{"compound": "Na2TlPBr6", "space_group": "R-3", "method": "DFT-PBEsol", "average volume per atom [Å^3/atom]": 32.1}
{"compound": "Al2BP2As", "space_group": "P3m1", "system": "-0.5% biaxial strain in the (10-10) plane", "method": "PET-MAD-S 1.6+D3(BJ) (machine-learned potential)", "strain energy Es [meV atom⁻¹]": 0.655, "average in-plane normal stress (+ tensile, − compressive) [GPa]": -1.134}
{"compound": "Cs₃HO₄Se", "space_group": "P-43m, cubic", "method": "SG4", "remark": "without LO-TO splitting", "highest Γ-point phonon frequency [cm⁻¹]": 811}
{"compound": "L10 CoPt", "space_group": "P4/mmm", "system": "+2% uniaxial strain along [001]", "method": "DFT-HSE06", "magnetization M [μB/atom]": 1.24, "experiment": "unstrained CoPt (P4/mmm): net moment 1.2 μB/atom"}
{"compound": "NaPSr", "space_group": "P-62m, hexagonal", "system": "constrained to the NaBaP lattice", "method": "DFT-r2SCAN", "electron effective mass m* [m_e]": 0.17}
{"compound": "MoSi", "space_group": "P2₁3, cubic", "method": "PBEsol+DMFT", "largest screened d-shell local moment in the paramagnetic phase [μB]": 0.138, "largest unscreened (instantaneous) d-shell local moment [μB]": 1.744, "quasiparticle mass enhancement": 1.122}
{"compound": "AlAsO₄", "space_group": "I4₁md, tetragonal", "method": "PET-OMat-S+D3(BJ) (machine-learned potential)", "softest optical mode frequency at q = 0 (negative if unstable) [cm⁻¹]": 118.4, "mean κ_lat (T = 300 K) [W/(m·K)]": 26.60, "lattice thermal conductivity perpendicular to the c axis at 300 K [W/(m·K)]": 24.74, "c-axis lattice thermal conductivity at 300 K [W/(m·K)]": 30.31, "average lattice thermal conductivity of the isotopically pure crystal at 300 K [W/(m·K)]": 26.63}
{"compound": "N₄VZr₃", "space_group": "Pmm2, orthorhombic", "system": "constrained to the Zr₃TiN₄ lattice", "method": "PBEsol+DMFT", "largest screened d-shell local moment in the paramagnetic phase [μB]": 0.575, "largest unscreened (instantaneous) d-shell local moment [μB]": 1.812, "quasiparticle mass enhancement": 1.375}
{"compound": "GeNiO₃", "space_group": "R3c, rhombohedral", "system": "constrained to the NiSnO₃ lattice", "method": "DFT-r2SCAN", "remark": "without LO-TO splitting", "highest Γ-point phonon frequency [cm⁻¹]": 605}
{"compound": "H₅IrSr₂", "space_group": "I4mm, tetragonal", "method": "DFT-PBEsol", "ΘD (elastic) [K]": 313.6}
{"compound": "VSi", "space_group": "P213", "method": "TPSS", "calculated energy band gap [eV]": 0.00}
{"compound": "BaF₆Ti", "space_group": "Fm-3m, cubic", "method": "HSEsol", "calculated direct band gap [eV]": 7.377, "Hill-averaged shear modulus GH [GPa]": 16.25, "Hill Young's modulus EH [GPa]": 43.70, "C11 [GPa]": 118.5, "C12 [GPa]": 10.86, "C44 [GPa]": 5.06}
{"compound": "rock-salt CaO", "system": "(111) biaxial strain, ε = -1%", "method": "DD-RSH-CAM", "calculated direct band gap [eV]": 7.384, "experiment": "unstrained CaO (NaCl type, Fm-3m): smallest direct gap 6.88 eV (single crystal, 2 K, direct gap at X point)"}
{"compound": "Nb2Co", "space_group": "I4/mmm", "method": "N12", "remark": "without LO-TO splitting", "highest Γ-point phonon frequency [cm⁻¹]": 217}
{"compound": "BaLi₂O₄Ti", "space_group": "I-42m, tetragonal", "system": "uniaxial strain ε = +1.5% along [001]", "method": "DFT (LDA)", "average volume per atom [Å^3/atom]": 12.6}
{"compound": "V3Co4Zn", "space_group": "R-3m", "system": "on the lattice of Ti3Co4Zn", "method": "BEEF-vdW", "density of states N(E) averaged over approximately EF ± 0.2 eV [states/eV per atom]": 0.789, "spin polarisation in the vicinity of the Fermi level [%]": 91.02, "largest atomic spin magnetic moment [μB]": 1.242}